DFT-r2SCAN predicts that intermetallic Ru₆Al₄CuNi in P3m1 has a density of states within about 0.4 eV of the Fermi level of 0.689 states/eV per atom.

DFT-PBEsol gives intermetallic Zr₃Ir₂RhGa₃ in P6̄2m a bulk modulus of 177 GPa.

DFT-PBEsol gives the titanium cobalt silicide Ti₂Co₃Si in P6₃/mmc an elastic constant C33 of 403.0 GPa, an elastic constant C44 of 55.71 GPa, a Poisson's ratio (Hill average) of 0.307, a longitudinal speed of sound in a polycrystal of 7.117 km/s, a transverse speed of sound in a polycrystal of 3.756 km/s and an elastic Debye temperature of 547.3 K.

MACE-MPA-0 (machine-learned potential) predicts that the tin aluminum carbide SnAl₂C in R3̄m (remark: without LO-TO splitting) has a top optical phonon of 439 cm⁻¹.

DFT-r2SCAN predicts that intermetallic Fe₂CoAl₂Ga₂ in Fmmm ((001) in-plane biaxial strain of -4.5%, no out-of-plane cell relaxation) has a density of states within about 0.2 eV of the Fermi level of 0.343 states/eV per atom, an energy relative to the unstrained cell of 81.39 meV/atom and a mean in-plane stress, positive in tension of -25.21 GPa.

DFT-PBEsol predicts that the cesium actinium sulfide CsAcS₂ in P6₃/mmc has an elastic constant C33 of 57.68 GPa, an elastic constant C44 of 17.26 GPa, a Poisson's ratio (Hill average) of 0.280, a longitudinal speed of sound in a polycrystal of 3.452 km/s, a transverse speed of sound in a polycrystal of 1.908 km/s and an elastic Debye temperature of 195.9 K.

PET-OMat-S+D3(BJ) (machine-learned potential) predicts that AgLiIn2Te4 in I-4 (remark: without LO-TO splitting) has a top optical phonon of 341 cm⁻¹.

DFT-HSE06 predicts that intermetallic Mn₃Fe₂Pt in P3m1 (remark: not the ground state) has a net moment of 3.20 μB per atom.

DFT-PBEsol gives intermetallic RhAg₃Cu₄ in P2/m (+0.8% isotropic strain within the (001) plane) a calculated band gap of 0.00 eV.

WC gives intermetallic Au₉In₄ in P4̄3m ((001) in-plane biaxial strain of +3%, no out-of-plane cell relaxation) a density of states within about 0.4 eV of the Fermi level of 0.260 states/eV per atom.

DFT-PBEsol predicts that ordered Cs₀.₅K₁.₅S in Fmmm has a calculated band gap of 2.08 eV.

r2SCAN+D3(BJ) predicts that phenanthrene (C₁₄H₁₀) (at p = 2 GPa) has a volume of 8.4 Å³ per atom. When C14H10 (P21) at ambient pressure is measured, the volume is 10.09 Å³/atom (diffraction).

DFT-PBEsol predicts that Sb₂S₂Te in I4/mmm has a volume of 24.6 Å³ per atom.

DFT-r2SCAN gives intermetallic SrCu₂Ga₂ in P4/nmm a bulk modulus of 70 GPa.

DFT-PBEsol predicts that the iron gold antimonide FeAuSb₄ in P2/m (-3% isotropic strain within the (001) plane) has a density of states within about 0.2 eV of the Fermi level of 0.410 states/eV per atom, an energy relative to the unstrained cell of 25.95 meV/atom and a mean in-plane stress, positive in tension of -6.472 GPa.

DFT-HSE06 predicts that the praseodymium rhodium silicide PrRhSi in P4/nmm has a calculated band gap of 0.00 eV.

DFT-PBEsol predicts that the scandium indium bromide ScInBr₆ in Fm3̄m has a shear modulus (Hill average) of 17.86 GPa, a Young's modulus (Hill average) of 45.77 GPa, an elastic constant C11 of 83.07 GPa, an elastic constant C12 of 10.85 GPa and an elastic constant C44 of 10.68 GPa.

GW (G0W0@HSE06) gives the barium zinc selenide Ba₃ZnSe₄ in R3̄c (under uniaxial strain of +1.6% in the [0001] direction) a calculated band gap of 3.08 eV.

AM05 predicts that ordered Al₀.₅Ga₀.₅N in P3m1 (remark: doubtful: it includes the strain energy of another functional's geometry) has an energy relative to the P-3m1 order of 3.162 meV/atom.

rVV10 predicts that ZrNbSe2Te2 in P3m1 has an energy of formation of -0.79 eV per atom.

DFT-r2SCAN gives intermetallic CrFe₅Al₂ in I4/mmm (remark: doubtful: it relaxed to a cell whose proportions differ from the given one's by over 8%) a net moment of 1.52 μB per atom.

SevenNet-0 (machine-learned potential) gives ordered V₃Sn₀.₅Si₀.₅ in Pm3̄ an energy of formation of -0.25 eV per atom.

r2SCAN+rVV10 predicts that the lanthanum cobalt arsenide LaCoAs in I4₁md (cell parameters taken from LaPtAs) has a net moment of 0.34 μB per atom.

AM05 predicts that the cadmium tungsten vanadium nitride Cd₂WVN₄ in P6̄m2 has a volume of 10.9 Å³ per atom.

DFT (LDA) gives CuSn6Sb2 in P-62m a calculated band gap of 0.00 eV.

DFT-r2SCAN predicts that tetragonal YNbO₄ (+2% isotropic strain within the (001) plane) has a lattice constant a of 5.303 Å, a lattice constant c of 10.85 Å, a density of 5.354 g/cm³, a mean distance to the nearest neighbour of 1.962 Å, a shortest distance from O to its first shell of neighbours of 1.881 Å and a longest distance from O to its first shell of neighbours of 1.881 Å. In experiments on unstrained YNbO4 (fergusonite, tetragonal, I41/a), the density is 5.7 g/cm³ (natural mineral). In experiments on unstrained YNbO4 (fergusonite-(Y), scheelite type, I41/a), a = 5.16, c = 10.89 Å.

DFT-PBEsol predicts that intermetallic SrMg₂Ag₄ in I4/mmm (under uniaxial strain of +3% in the [110] direction) (remark: doubtful) has a density of states within about 0.2 eV of the Fermi level of 0.343 states/eV per atom.

SevenNet-l3i5 (machine-learned potential) gives PbGe₄Se₅ in Immm a lowest optical phonon at the zone centre (negative if imaginary) of -91.16 cm⁻¹.

MACE-MPA-0 (machine-learned potential) gives the thorium copper antimonide ThCu₂Sb₂ in P3̄m1 a volume of 23.7 Å³ per atom.

PET-OMat-S (machine-learned potential) gives the zirconium copper sulfide ZrCu₃S₄ in P4̄3m a longitudinal speed of sound in a polycrystal of 3.993 km/s, a transverse speed of sound in a polycrystal of 2.247 km/s and an elastic Debye temperature of 266.4 K.

SevenNet-0 (machine-learned potential) gives Ni9ZnBi2 in P4/mmm a bulk modulus of 142 GPa.

MACE-MPA-0 (machine-learned potential) predicts that the copper zinc scandium selenide CuZnScSe₃ in Cm has a shear modulus (Hill average) of 11.26 GPa, a Young's modulus (Hill average) of 31.37 GPa, a Poisson's ratio (Hill average) of 0.393, a longitudinal speed of sound in a polycrystal of 3.692 km/s, a transverse speed of sound in a polycrystal of 1.548 km/s and an elastic Debye temperature of 180.2 K.